Simulation summary

## Al2LuYO6 (space group Pmma)
HSE06@PBE results
calculated E_g^dir: 6.352 eV

## HfBa2Si2O8 (space group P4bm)
HSE06 results
calculated E_g^dir: 6.088 eV

## BiSeI (space group Pnma), +1.6% uniaxial strain along [010]
PBE+D3(BJ) results
calculated E_g^dir: 1.440 eV
measured: BiSeI (Pnma): smallest direct gap = 1.39 eV (film, room-temperature photoluminescence peak)

## CdZnO2 (space group P3m1), -2% uniaxial strain along [0001]
HSE06 results
calculated E_g^dir: 1.264 eV

## PbAg2AsI (space group P3m1)
LDA results
calculated E_g^dir: 0.545 eV

## SrAl2ZrO6 (space group I-42m)
PBE0@PBE results
calculated E_g^dir: 5.432 eV

## cubic SrHfO3 (space group Pm-3m), at 3 GPa
HSE06 results
calculated E_g^dir: 5.795 eV
measured: SrHfO3 (Pnma): band gap = 6.1 eV (film, spectroscopic ellipsometry)

## GaAs
GW (G0W0 from PBE) results
calculated E_g^dir: 0.939 eV
measured: band gap = 1.43 eV (sphalerite, at Γ)

## rock salt YN, +0.8% uniaxial strain along [110]
B3LYP results
calculated E_g^dir: 2.062 eV
measured: unstrained YN (Fm-3m): smallest direct gap = 1.45 eV (powder, optical absorption edge)

## GaTaO4 (space group Cmc21), -2% biaxial strain in the (010) plane
GLLB-SC results
calculated E_g^dir: 4.283 eV

## Hf3SiO8 (space group Fmm2), on the lattice of Hf3TiO8
PBE results
calculated E_g^dir: 4.726 eV

## Li2ClBr (space group P3m1)
PBEsol results
calculated E_g^dir: 4.997 eV